DFT results

At the HSE03 level, AgPt2Zn (space group I-4m2) shows a volume of 15.5 Å³/atom.
At the r2SCAN meta-GGA level, bcc Na (under biaxial strain of -2.25% in the (111) plane) (remark: doubtful: the k-mesh, or the interpolation on it, may be too coarse) shows a volume of 36.6 Å³/atom. When unstrained Na (Im-3m) is measured, the volume is 39.49 Å³/atom (293 K, diffraction).
According to SG4, Cu2SiS3 (space group Cmc21, no. 36) has a volume of 17.0 Å³/atom.
At the OFR2 level, TaNbAsBi (space group Pc, no. 7) shows a volume of 19.9 Å³/atom.
At the r2SCAN meta-GGA level, LuScTa2O8 (lutetium scandium tantalum oxide) (space group C2, no. 5) shows a volume of 11.4 Å³/atom.
At the r2SCAN+rVV10 level, intermetallic Ni3Co2Cu (space group P-3m1, no. 164) shows a volume of 10.9 Å³/atom.
According to PET-OMat-S (machine-learned potential), intermetallic MgRh5 (space group R32, no. 155) has a volume of 14.4 Å³/atom.
According to DFT-LDA, intermetallic CoNi3In4 (space group Im-3m, no. 229) (remark: doubtful) has a volume of 14.4 Å³/atom.
According to HISS, NaAgAl2S4 (sodium silver aluminum sulfide) (space group I-4, no. 82) (under biaxial strain of +1% in the (001) plane) has a volume of 21.9 Å³/atom.
At the SCAN+rVV10 level, intermetallic Ti2Rh (space group I4/mmm, no. 139) (under biaxial strain of +0.5% in the (100) plane) shows a volume of 15.1 Å³/atom.
At the rMS-RPBEl level, intermetallic Ti4NiAl (space group I422, no. 97) shows a volume of 16.1 Å³/atom.
According to DFT (PBEsol), Ga3NAs2 (space group P3m1, no. 156) (under biaxial strain of +1.2% in the (10-10) plane) has a volume of 19.0 Å³/atom.
At the r2SCAN meta-GGA level, KSbS2 (space group C2/c) (+0.75% uniaxial strain along [010]) shows a volume of 30.0 Å³/atom.
At the PET-OMat-S (machine-learned potential) level, GeS2 (space group I-42d) shows a volume of 25.6 Å³/atom. Experiment gives it a volume of 22.88 Å³/atom (diffraction).
According to revTPSS, intermetallic TiMg (space group P4/nmm, no. 129) has a volume of 19.2 Å³/atom.
At the DFT (PBEsol) level, intermetallic Zr6InZn (space group Pm-3, no. 200) shows a volume of 20.8 Å³/atom.